Calculations on Co₃SnGe₂ (P6/mmm, No. 191) with PBEsol yield a ρ_ph(300 K) along the most conductive axis of 3.38 μΩ·cm, a ratio of the resistivity along the least conductive direction to that along the most conductive of 15.77 and a line resistivity at 8 nm linewidth and 300 K (square cross-section) of 5.3 μΩ·cm.
Calculations on Ra2RhH4 (I4/mmm) with PBEsol yield a total magnetic moment per atom of 0.00 μB/atom.
Calculations on Cs₂PbGeBr₆ (P2₁/m, No. 11) with r2SCAN+rVV10 yield a volume of 37.1 Å3/atom.
In experiments on MoTe2 (P63/mmc), the density is 7.7 g/cm³. Calculations on 2H-MoTe₂ with r2SCAN+D4 yield a mass per unit volume of 7.51 g/cm^3 and a formation energy with respect to competing phases of -79 meV/atom.
In experiments on Cs2P3 (Fmmm), the highest zone-centre phonon is 507 cm⁻¹ (Raman and IR spectra). Calculations on Cs₂P₃ (Fmmm, No. 69) with r2SCAN+rVV10 (remark: without LO-TO splitting) yield a maximum zone-center phonon frequency (no LO-TO splitting) of 524 1/cm.
Calculations on Tl₃PO₄ (P6₃, No. 173) with r2SCAN, for one domain at 0 K yield a magnitude of the longitudinal piezoelectric coefficient d_33 along c of 8.4 pC/N.
Experiment gives MgF2 (rutile, P42/mnm) an electronic permittivity of 1.9. With HSE06, we obtain for fluorite-type MgF₂ an optical permittivity ε_opt of 2.03, a min. optical phonon freq. (Γ point) of 240 1/cm and a highest phonon frequency at Γ with the non-analytical term correction of 552 1/cm.
With r2SCAN+rVV10, we obtain for Li₅Zn₄Si₄ (R3m, No. 160) a total magnetic moment per atom of 0.00 μB/atom.
With r2SCAN+rVV10, we obtain for MgZn(OH)₄ (P2/m, No. 10) a formation energy per atom of -1.60 eV/atom.
With r2SCAN, we obtain for LiNiIrGe (F-43m, No. 216) a mass per unit volume of 11.40 g/cm^3, an energy of cohesion of 4.68 eV/atom and an electronic density of states at the Fermi level N(E_F) of 0.416 per eV per atom.
Calculations on Li7Ba2Zn (Imm2) with PBEsol yield a mass per unit volume of 2.40 g/cm^3 and an electronic density of states at the Fermi level N(E_F) of 0.78 per eV per atom.
Calculations on Ga(NH₂)F₂ (Cmc2₁, No. 36) with r2SCAN+rVV10 yield a volume of 9.8 Å3/atom.
With G0W0 with the Bethe-Salpeter equation (from r2SCAN), we obtain for Na₂PdP₂O₇ (Imm2, No. 44) (remark: estimated for the indirect exciton, with the direct one at 2.27 eV) a calculated optical gap E_opt from G_0W_0 plus the Bethe-Salpeter equation of 2.07 eV.
With r2SCAN, for the best-conducting or the mean polarisation, we obtain for Ba₂Sb (I4/mmm, No. 139) (remark: above a zero of ε1 at 0.69 eV that is too damped to count) an energy of the first plasmon for the polarisation of highest conductivity or averaged over polarisations of 8.90 eV.
As measured, Zr3O (R-3c) has a volume of 17.83 Å³/atom (diffraction). With PBEsol, at 300 K with vibrations, we obtain for Zr3O (P6322) an atomic volume at 300 K with phonon contributions (PBEsol) of 17.55 Å3/atom.
With r2SCAN, we obtain for NaCu₃Te₂ (C2/m, No. 12) a total magnetic moment per atom of 0.00 μB/atom.
In the lab, CsClO3 (R3m) shows a formation enthalpy of -411.7 kJ/mol, or -0.8534 eV/atom (298.15 K, National Bureau of Standards evaluation of thermochemical measurements). Calculations on CsClO₃ (R3m, No. 160) with r2SCAN yield a formation energy per atom of -0.83 eV/atom.
Calculations on TlAgBe₂Te₄ (I-4, No. 82) with r2SCAN yield a mass per unit volume of 6.21 g/cm^3, a formation energy with respect to competing phases of 42 meV/atom and an energy of cohesion of 2.99 eV/atom.
Experimentally, SnSb2Te4 (R-3m) has a density of 6.493 g/cm³ (trigonal, calculated from lattice parameters). With r2SCAN+rVV10, we obtain for SnSb₂Te₄ (R-3m, No. 166) a mass per unit volume of 6.37 g/cm^3, a formation energy with respect to competing phases of 1 meV/atom and an energy of cohesion of 2.90 eV/atom.
Calculations on LiMgTcSi (P4/nmm) with r2SCAN yield a formation energy per atom of -0.18 eV/atom.
Calculations on Y₅GaAl₂Si₇ (P-6m2, No. 187) with r2SCAN with the coupling to phonons yield a linear specific heat coefficient at the r2SCAN level of 24.41 mJ/(mol K²).
Calculations on B4N4Te3 (P2) with r2SCAN with independent particles and r2SCAN's gap, where absorption reaches 1 per μm (remark: by direct transitions alone, 0.21 eV above the indirect gap) yield an absorption onset (α = 1 μm⁻¹) of 1.59 eV.
With HSE06, we obtain for Cs₂RbYF₆ (Fm-3m, No. 225) a calculated E_g (direct) of 8.32 eV, a mass per unit volume of 4.00 g/cm^3 and a formation energy with respect to competing phases of 12 meV/atom.
Calculations on BaCuSi (P2₁3, No. 198) with r2SCAN yield a total magnetic moment per atom of 0.00 μB/atom.